DFT results

formula  space group  case  functional  remark  result  measured
Yb4As2O  I4/mmm  -  HSE06  -  lattice parameter along the a axis 4.475 Å; lattice constant c 15.20 Å; mass density 9.364 g/cm3; mean nearest-neighbor separation 2.536 Å  a = 4.562, c = 15.44 Å
Zr2TiCo2Si3  Cmc21, orthorhombic  (001)-plane biaxial strain: +1%  r2SCAN  -  lattice parameter along the a axis 3.793 Å; b lattice parameter 10.03 Å; lattice constant c 12.61 Å; mass density 5.988 g/cm3; mean nearest-neighbor separation 2.427 Å; minimum first-shell coordination distance d_min of Si 2.252 Å  -
Ag2GeS3  Cmc21  -  HSE06  -  lattice parameter along the a axis 11.95 Å; b lattice parameter 7.056 Å; lattice constant c 6.440 Å; mass density 4.705 g/cm3; mean nearest-neighbor separation 2.311 Å; minimum first-shell coordination distance d_min of Ge 2.170 Å  a = 11.79, b = 7.075, c = 6.342 Å (powder XRD refinement, on the paper's own axes), density = 4.828 g/cm³ (orthorhombic, calculated from lattice parameters, X-ray)
ZnAs2F12  P-1, triclinic  under an applied pressure of 6 GPa  r²SCAN+D3(BJ)  -  lattice parameter along the a axis 4.590 Å; b lattice parameter 5.055 Å; lattice constant c 7.940 Å; mass density 4.706 g/cm3; mean nearest-neighbor separation 1.754 Å; minimum first-shell coordination distance d_min of F 1.686 Å  -
C2H3AuClN  P21/m, monoclinic  under an applied pressure of 2 GPa  r²SCAN+D3(BJ)  -  lattice parameter along the a axis 3.655 Å; b lattice parameter 5.924 Å; lattice constant c 9.048 Å; mass density 4.639 g/cm3; mean nearest-neighbor separation 1.357 Å; minimum first-shell coordination distance d_min of Cl 2.283 Å  -
Pd3Si4  C2/m, monoclinic  -  r2SCAN  -  lattice parameter along the a axis 11.96 Å; b lattice parameter 3.671 Å; lattice constant c 5.052 Å; mass density 6.495 g/cm3; mean nearest-neighbor separation 2.438 Å; angle between the a and c axes of the conventional cell 95.56 °  -
NiCuSn  Imma, orthorhombic  under an applied pressure of 4.5 GPa  PBEsol  -  lattice parameter along the a axis 4.763 Å; b lattice parameter 4.961 Å; lattice constant c 7.022 Å; mass density 9.645 g/cm3; mean nearest-neighbor separation 2.554 Å  -
CaMg5As4  P-3m1, trigonal  -  HSE06  -  lattice parameter along the a axis 4.304 Å; lattice constant c 13.83 Å; mass density 3.453 g/cm3; mean nearest-neighbor separation 2.696 Å; minimum first-shell coordination distance d_min of Ca 3.068 Å; first-shell Ca bond distance (max.) 3.068 Å  -
Ba4Zr3S10  I4/mmm, tetragonal  -  HSE06  -  lattice parameter along the a axis 5.010 Å; lattice constant c 35.60 Å; mass density 4.251 g/cm3; mean nearest-neighbor separation 2.686 Å; minimum first-shell coordination distance d_min of S 2.484 Å; first-shell S bond distance (max.) 2.590 Å  -
Ag2HfSe3  C2/m  -  r2SCAN  -  lattice parameter along the a axis 19.98 Å; b lattice parameter 3.931 Å; lattice constant c 7.286 Å; mass density 7.324 g/cm3; mean nearest-neighbor separation 2.587 Å; angle between the a and c axes of the conventional cell 90.67 °  -
PdPtNiTe6  P312, trigonal  -  PBEsol  -  lattice parameter along the a axis 6.885 Å; lattice constant c 5.125 Å; mass density 8.884 g/cm3; mean nearest-neighbor separation 2.609 Å  -
γ-Nb4N3  -  -0.75% [110] uniaxial strain  r2SCAN  -  lattice parameter along the a axis 4.385 Å; lattice constant c 8.625 Å; mass density 8.284 g/cm3; mean nearest-neighbor separation 2.172 Å; minimum first-shell coordination distance d_min of Nb 2.156 Å; first-shell Nb bond distance (max.) 2.237 Å  unstrained Nb4N3 (tetragonal ordered, I4/mmm): a = 4.382, c = 8.632 Å; unstrained NbN0.75 (alloy, γ, I4/mmm): density = 8.32 g/cm³ (pycnometric)
MnPd11  Immm, orthorhombic  -  PBEsol  not the ground state  lattice parameter along the a axis 3.865 Å; b lattice parameter 7.745 Å; lattice constant c 11.60 Å; mass density 11.72 g/cm3; mean nearest-neighbor separation 2.706 Å; minimum first-shell coordination distance d_min of Pd 2.694 Å  -
AuPbBi  P3m1, trigonal  (0001)-plane biaxial strain: +2%  r2SCAN  -  lattice parameter along the a axis 4.571 Å; lattice constant c 4.973 Å; mass density 11.31 g/cm3; mean nearest-neighbor separation 2.878 Å; minimum first-shell coordination distance d_min of Au 2.836 Å; first-shell Au bond distance (max.) 2.960 Å  -
TaIrCo4  F-43m, cubic  -  PBEsol  -  lattice parameter along the a axis 6.598 Å; mass density 14.08 g/cm3; mean nearest-neighbor separation 2.459 Å  -
BaSrHgSn  F-43m, cubic  -  r2SCAN  -  lattice parameter along the a axis 8.255 Å; mass density 6.425 g/cm3; mean nearest-neighbor separation 3.575 Å  -
Au12Sn3Sb  Fmm2, orthorhombic  -  r2SCAN  -  lattice parameter along the a axis 10.49 Å; b lattice parameter 11.78 Å; lattice constant c 10.01 Å; mass density 15.27 g/cm3; mean nearest-neighbor separation 2.874 Å  -
TaTiCo3Cu  R3m, rhombohedral  +0.8% [0001] uniaxial strain  r2SCAN  -  lattice parameter along the a axis 4.751 Å; lattice constant c 11.42 Å; mass density 10.47 g/cm3; mean nearest-neighbor separation 2.473 Å; minimum first-shell coordination distance d_min of Co 2.343 Å; first-shell Co bond distance (max.) 2.381 Å  -
Ag10AlCd  C2/m, monoclinic  -  r2SCAN  -  lattice parameter along the a axis 9.662 Å; b lattice parameter 8.764 Å; lattice constant c 4.997 Å; mass density 9.727 g/cm3; mean nearest-neighbor separation 2.859 Å; angle between the a and c axes of the conventional cell 100.6 °  -
ZnMgSe2  Pmc21  -  HSE06  -  lattice parameter along the a axis 4.114 Å; b lattice parameter 7.151 Å; lattice constant c 6.719 Å; mass density 4.161 g/cm3; mean nearest-neighbor separation 2.494 Å  -
NbRu2Fe  P4/mmm, tetragonal  -  PBEsol  -  lattice parameter along the a axis 3.101 Å; lattice constant c 5.889 Å; mass density 10.29 g/cm3; mean nearest-neighbor separation 2.624 Å  -
Ba2HgAs2  Cmc21, orthorhombic  (001)-plane biaxial strain: -0.8%  HSE06  -  lattice parameter along the a axis 4.569 Å; b lattice parameter 17.36 Å; lattice constant c 8.174 Å; mass density 6.405 g/cm3; mean nearest-neighbor separation 2.962 Å; minimum first-shell coordination distance d_min of Ba 3.202 Å  -
BaCuSO  Pmmm, orthorhombic  -1.5% [001] uniaxial strain  r2SCAN  -  lattice parameter along the a axis 4.182 Å; b lattice parameter 4.385 Å; lattice constant c 4.385 Å; mass density 5.140 g/cm3; mean nearest-neighbor separation 2.402 Å; minimum first-shell coordination distance d_min of S 2.193 Å  -
Au7Ni2  P-31m  -1% uniaxial strain along [1-100]  r2SCAN  -  lattice parameter along the a axis 4.930 Å; lattice constant c 6.815 Å; mass density 17.19 g/cm3; mean nearest-neighbor separation 2.724 Å; minimum first-shell coordination distance d_min of Ni 2.718 Å; first-shell Ni bond distance (max.) 2.876 Å  -
PbHfO3  P4mm  -  r2SCAN  -  lattice parameter along the a axis 4.111 Å  -
K2BaMnV2O8  P-3m1, trigonal  (11-20)-plane biaxial strain: -1%  r2SCAN  -  lattice parameter along the a axis 5.663 Å; lattice constant c 7.284 Å; mass density 4.073 g/cm3; mean nearest-neighbor separation 1.936 Å; minimum first-shell coordination distance d_min of V 1.679 Å; first-shell V bond distance (max.) 1.732 Å  unstrained K2BaMnV2O8 (P-3m1): a = 5.734, c = 7.386 Å (293 K, diffraction)
Sc4PtNi2Al  R-3m, rhombohedral  (0001)-plane biaxial strain: -0.5%  r2SCAN  -  lattice parameter along the a axis 4.549 Å; lattice constant c 22.92 Å; mass density 6.297 g/cm3; mean nearest-neighbor separation 2.739 Å; minimum first-shell coordination distance d_min of Sc 2.687 Å; first-shell Sc bond distance (max.) 3.212 Å  -
C12H8Br2AuN4  P-1, triclinic  under an applied pressure of 10 GPa  r²SCAN+D3(BJ)  -  lattice parameter along the a axis 6.031 Å; b lattice parameter 6.779 Å; lattice constant c 7.395 Å; mass density 3.734 g/cm3; mean nearest-neighbor separation 1.271 Å; minimum first-shell coordination distance d_min of H 1.074 Å  -
Nb2Si3C5  I-4m2, tetragonal  -  r2SCAN  -  lattice parameter along the a axis 3.196 Å; lattice constant c 23.25 Å; mass density 4.619 g/cm3; mean nearest-neighbor separation 1.950 Å; minimum first-shell coordination distance d_min of C 1.902 Å; first-shell C bond distance (max.) 2.098 Å  -
Zn2VSe4  I-4  +2.4% biaxial strain in the (001) plane  r2SCAN  -  lattice parameter along the a axis 5.709 Å; lattice constant c 10.65 Å; mass density 4.761 g/cm3; mean nearest-neighbor separation 2.392 Å; minimum first-shell coordination distance d_min of V 2.361 Å; first-shell V bond distance (max.) 2.361 Å  -
Ca3SnHf2O9  P4/mmm, tetragonal  under an applied pressure of 1.5 GPa  r2SCAN  -  lattice parameter along the a axis 4.049 Å; lattice constant c 12.09 Å; mass density 6.197 g/cm3; mean nearest-neighbor separation 2.181 Å; ⟨dNN⟩ (Ca site, 12-fold coordination) 2.859 Å  -
RuIrNi4Al2C  P4/mmm, tetragonal  -  r2SCAN  -  lattice parameter along the a axis 3.733 Å; lattice constant c 15.03 Å; mass density 9.423 g/cm3; mean nearest-neighbor separation 2.182 Å; minimum first-shell coordination distance d_min of Ir 1.996 Å; first-shell Ir bond distance (max.) 1.996 Å  -